Computed values

- ZrNbWC3 (P3m1): MACE-MPA-0 (machine-learned potential) C44 201.2 GPa, ν (Hill average) 0.289, vL (polycrystal) 7.550 km s⁻¹, transverse acoustic velocity vT in polycrystalline form 4.115 km s⁻¹, Debye temperature ΘD from the average sound velocity 604.9 K
- Li6CSe (P-6m2): MACE-MPA-0 (machine-learned potential) C44 18.51 GPa, ν (Hill average) 0.306, vL (polycrystal) 5.580 km s⁻¹, transverse acoustic velocity vT in polycrystalline form 2.951 km s⁻¹, Debye temperature ΘD from the average sound velocity 417.6 K
- TaTiMoP3 (P3m1): PET-OMat-S (machine-learned potential) C44 161.2 GPa, ν (Hill average) 0.240, vL (polycrystal) 6.481 km s⁻¹, transverse acoustic velocity vT in polycrystalline form 3.792 km s⁻¹, Debye temperature ΘD from the average sound velocity 505.2 K
- Mg2Pd (P6_222): PET-OMat-S (machine-learned potential) C44 15.93 GPa, ν (Hill average) 0.331, vL (polycrystal) 4.698 km s⁻¹, transverse acoustic velocity vT in polycrystalline form 2.362 km s⁻¹, Debye temperature ΘD from the average sound velocity 294.3 K
- Y2MnFeO6 (P-6m2): PET-OMat-S (machine-learned potential) (remark: not the ground state) C44 90.44 GPa
- ZrVC2 (P4/mmm): MACE-MPA-0 (machine-learned potential) C44 126.9 GPa, ν (Hill average) 0.243, vL (polycrystal) 8.493 km s⁻¹, transverse acoustic velocity vT in polycrystalline form 4.950 km s⁻¹, Debye temperature ΘD from the average sound velocity 731.8 K
- YAl3O6 (R3): MACE-MPA-0 (machine-learned potential) C44 88.62 GPa
- HgZn3Se4 (P3m1): Stillinger-Weber (force field) C44 20.71 GPa, ν (Hill average) 0.320, vL (polycrystal) 3.932 km s⁻¹, transverse acoustic velocity vT in polycrystalline form 2.023 km s⁻¹, Debye temperature ΘD from the average sound velocity 233.8 K
- KNaBi2O6 (R3): SevenNet-0 (machine-learned potential) C44 15.00 GPa, ν (Hill average) 0.306, vL (polycrystal) 3.683 km s⁻¹, transverse acoustic velocity vT in polycrystalline form 1.947 km s⁻¹, Debye temperature ΘD from the average sound velocity 254.1 K
- Co3Cu3Sb2 (P4mm): PET-OMat-S (machine-learned potential) C44 50.21 GPa
- W: PBE C44 143.1 GPa, ν (Hill average) 0.291, vL (polycrystal) 5.151 km s⁻¹, transverse acoustic velocity vT in polycrystalline form 2.795 km s⁻¹, Debye temperature ΘD from the average sound velocity 367.5 K; vs lab value: C44 161 GPa (cubic, single crystal, 298 K, adiabatic), Poisson's ratio 0.27 (polycrystal, 298 K), longitudinal speed of sound 5.17 km/s, transverse speed of sound 2.89 km/s (polycrystal, 295 K), Debye temperature 310 K (approximate value)
- Hg4SeTe3 (P-4m2): PBE C44 17.54 GPa, ν (Hill average) 0.346, vL (polycrystal) 2.660 km s⁻¹, transverse acoustic velocity vT in polycrystalline form 1.290 km s⁻¹, Debye temperature ΘD from the average sound velocity 131.0 K
- Cs3SbAsCl9 (P3m1): PET-OMat-S (machine-learned potential) C44 5.25 GPa, ν (Hill average) 0.268, vL (polycrystal) 2.317 km s⁻¹, transverse acoustic velocity vT in polycrystalline form 1.305 km s⁻¹, Debye temperature ΘD from the average sound velocity 132.9 K
- CoPtCu (P3m1): EAM (force field) C44 44.77 GPa, ν (Hill average) 0.365, vL (polycrystal) 4.085 km s⁻¹, transverse acoustic velocity vT in polycrystalline form 1.881 km s⁻¹, Debye temperature ΘD from the average sound velocity 272.4 K
- In2SbP (P-4m2): WC (remark: doubtful) C44 29.69 GPa, ν (Hill average) 0.313, hardness (Vickers, empirical estimate) 3.352 GPa, vL (polycrystal) 3.948 km s⁻¹, transverse acoustic velocity vT in polycrystalline form 2.059 km s⁻¹, Debye temperature ΘD from the average sound velocity 220.0 K
- AlN: PET-OMat-S (machine-learned potential) C44 110.4 GPa, ν (Hill average) 0.233, hardness (Vickers, empirical estimate) 18.57 GPa, vL (polycrystal) 10.51 km s⁻¹, transverse acoustic velocity vT in polycrystalline form 6.199 km s⁻¹, Debye temperature ΘD from the average sound velocity 930.0 K; vs lab value: C44 118 GPa (hexagonal, single crystal, 298 K), Poisson's ratio 0.237 (ceramic), Knoop hardness 12 GPa (295 K), longitudinal speed of sound 10.7 km/s (ceramic, density 3.23 g/cm3), transverse speed of sound 6.27 km/s (typical polycrystalline ceramic, density 3.23 g/cm3), Debye temperature 962 K (wurtzite, for T < 300 K)
- Al4InN5 (R-3m): PET-OMat-S (machine-learned potential) C44 144.3 GPa, ν (Hill average) 0.212, vL (polycrystal) 9.014 km s⁻¹, transverse acoustic velocity vT in polycrystalline form 5.448 km s⁻¹, Debye temperature ΘD from the average sound velocity 852.7 K
- YPtMg (P-62m): PET-OMat-S (machine-learned potential) C44 37.31 GPa, ν (Hill average) 0.345, vL (polycrystal) 3.895 km s⁻¹, transverse acoustic velocity vT in polycrystalline form 1.895 km s⁻¹, Debye temperature ΘD from the average sound velocity 228.2 K
- IrNi3Si8 (R-3m): MACE-MPA-0 (machine-learned potential) C44 45.33 GPa, ν (Hill average) 0.382, vL (polycrystal) 6.133 km s⁻¹, transverse acoustic velocity vT in polycrystalline form 2.684 km s⁻¹, Debye temperature ΘD from the average sound velocity 374.3 K
- MgHg2S3 (P3m1): SevenNet-l3i5 (machine-learned potential) C44 13.13 GPa, ν (Hill average) 0.360, vL (polycrystal) 3.485 km s⁻¹, transverse acoustic velocity vT in polycrystalline form 1.629 km s⁻¹, Debye temperature ΘD from the average sound velocity 184.9 K
- Pb3ZrTi2O9 (P4mm): MACE-MPA-0 (machine-learned potential) C44 8.68 GPa, ν (Hill average) 0.335
- Hg4MgSeTe4 (I-4): SevenNet-l3i5 (machine-learned potential) C44 17.83 GPa, ν (Hill average) 0.348, vL (polycrystal) 2.792 km s⁻¹, transverse acoustic velocity vT in polycrystalline form 1.349 km s⁻¹, Debye temperature ΘD from the average sound velocity 137.7 K
- Li2TaNbSe6 (R3): SevenNet-l3i5 (machine-learned potential) C44 7.03 GPa
- AgH (P63mc): MACE-MPA-0+D3(BJ) (machine-learned potential) C44 26.09 GPa, ν (Hill average) 0.376, vL (polycrystal) 4.036 km s⁻¹, transverse acoustic velocity vT in polycrystalline form 1.799 km s⁻¹, Debye temperature ΘD from the average sound velocity 272.1 K
- In3NAs2 (I-4m2): r2SCAN C44 38.20 GPa, ν (Hill average) 0.316, hardness (Vickers, empirical estimate) 4.726 GPa, vL (polycrystal) 4.406 km s⁻¹, transverse acoustic velocity vT in polycrystalline form 2.286 km s⁻¹, Debye temperature ΘD from the average sound velocity 266.0 K
- YAg2AlH8 (I-4): PET-MAD-S 1.6 (machine-learned potential) C44 6.28 GPa, ν (Hill average) 0.402, vL (polycrystal) 3.825 km s⁻¹, transverse acoustic velocity vT in polycrystalline form 1.548 km s⁻¹, Debye temperature ΘD from the average sound velocity 239.0 K
- V5Mn5Si6 (P31m): MACE-MPA-0 (machine-learned potential) (remark: not the ground state) C44 89.46 GPa
- NbTiCN (P3m1): MACE-MPA-0 (machine-learned potential) C44 105.2 GPa, ν (Hill average) 0.305, vL (polycrystal) 8.518 km s⁻¹, transverse acoustic velocity vT in polycrystalline form 4.513 km s⁻¹, Debye temperature ΘD from the average sound velocity 679.2 K; vs lab value: NbTiCN (alloy, Fm-3m): Poisson's ratio 0.22 (sound velocity)
- Fe (Fm-3m): rVV10 (remark: doubtful) C44 243.5 GPa, ν (Hill average) 0.252, vL (polycrystal) 7.609 km s⁻¹, transverse acoustic velocity vT in polycrystalline form 4.383 km s⁻¹, Debye temperature ΘD from the average sound velocity 665.8 K; vs lab value: Fe (Im-3m): longitudinal speed of sound 5.97 km/s (polycrystal, 300 K, inelastic X-ray scattering), transverse speed of sound 3.2 km/s (isotropic average); Fe (α, Im-3m): Debye temperature 460 K (calorimetric, specific heat); Fe (α, bcc, Im-3m): Poisson's ratio 0.28
- Mg2CdZn5O8 (R3m): SevenNet-0 (machine-learned potential) C44 27.89 GPa, ν (Hill average) 0.367, vL (polycrystal) 5.763 km s⁻¹, transverse acoustic velocity vT in polycrystalline form 2.644 km s⁻¹, Debye temperature ΘD from the average sound velocity 378.2 K
- TiMoN2 (P-3m1): MACE-MPA-0 (machine-learned potential) C44 128.0 GPa
- Mn2CoFe (P4/mmm): MEAM (force field) C44 97.06 GPa, ν (Hill average) 0.355